First-principles data

compound & symmetry & system & experimental value & theory & remark & result \\
\hline
MnFe4B2P & I4/mcm, #140 & (100) in-plane biaxial strain of -1.5% & unstrained MnFe4B2P (alloy, tetragonal Cr5B3 type, I4/mcm): saturation moment per atom 0.9387 μB (5 K, SQUID magnetometry) & DFT-LDA & - & net magnetic moment 0.68 μB per atom \\
Pt4In5Ga3 & P-43m & - & - & r²SCAN & - & volume 20.3 Å³ per atom \\
WC-type tantalum(III) nitride & - & +2.4% (0001) biaxial strain, out-of-plane dimension fixed & - & GGA-PBEsol & without LO-TO splitting & highest zone-center phonon frequency 509 cm⁻¹ \\
ordered W0.5Mo0.5O3 & Amm2, #38 & -1.5% uniaxial strain parallel to [010] & - & r²SCAN & doubtful & hole mass (harmonic mean over directions) 1.558 m_e \\
RuSi2 & Fm-3m, #225 & in the CoSi2 lattice & - & WC & - & density of states within about 0.2 eV of the Fermi level 0.578 states/eV per atom; mean Fermi velocity 6.648 10⁵ m/s \\
β-antimony dioxide & C2/c, #15 & - & - & GGA-PBEsol & - & shortest distance from Sb to its first shell of neighbours 1.987 Å; longest distance from Sb to its first shell of neighbours 2.214 Å \\
Ge3C & Pmn21, #31 & - & - & GFN1-xTB (tight binding) & without LO-TO splitting & highest zone-center phonon frequency 506 cm⁻¹ \\
Zr3CN2 & I4/mmm, #139 & - & - & DFT-LDA & - & density of states within about 0.2 eV of the Fermi level 0.269 states/eV per atom \\